DFT results

LDA predicts that trigonal Ca2MnI6 (P-31m) (pressurized to 0.5 GPa) has a magnetization M of 0.56 μB per atom.
r²SCAN gives monoclinic K6Fe2O5 (Cm) a magnetization M of 0.00 μB per atom.
LDA gives trigonal Co3CuIn4 (P3m1) a magnetization M of 0.57 μB per atom.
WC predicts that infinite-layer LaNiO2 has a magnetization M of 0.03 μB per atom.
r²SCAN gives orthorhombic Mn5Sn6 (Immm) (fixed Mn5Ga6 cell) a magnetization M of 1.04 μB per atom.
rev-vdW-DF2 gives trigonal Ce2GeCl2 (P-3m1) (pressurized to 6 GPa) a magnetization M of 0.35 μB per atom.
LDA predicts that stannite Cu2MnSnS4 (I-42m) (+0.5% uniaxial strain along [001]) has a magnetization M of 0.60 μB per atom. Measurements on unstrained Cu2MnSnS4 (I-42m) find a saturation moment per atom of 0.5875 μB (in a saturating field, 1.4 K, vibrating-sample magnetometry).
r²SCAN predicts that NpH3 (P-3m1) (+2.4% biaxial strain in the (0001) plane) has a magnetization M of 0.00 μB per atom.
mBEEF predicts that monoclinic Fe3Co2Ni7 (C2) ((001) plane strained biaxially by +1%) has a magnetization M of 1.45 μB per atom.
LDA predicts that tetragonal Fe5CoRh2 (I4/mmm) ((001) plane strained biaxially by -1.5%) has a magnetization M of 2.12 μB per atom.
PBEsol gives Os2Fe4GaSn (Amm2) (+1.2% biaxial strain in the (010) plane) a magnetization M of 1.23 μB per atom.
optB88-vdW gives monoclinic FeIr4 (C2/m) a magnetization M of 0.00 μB per atom.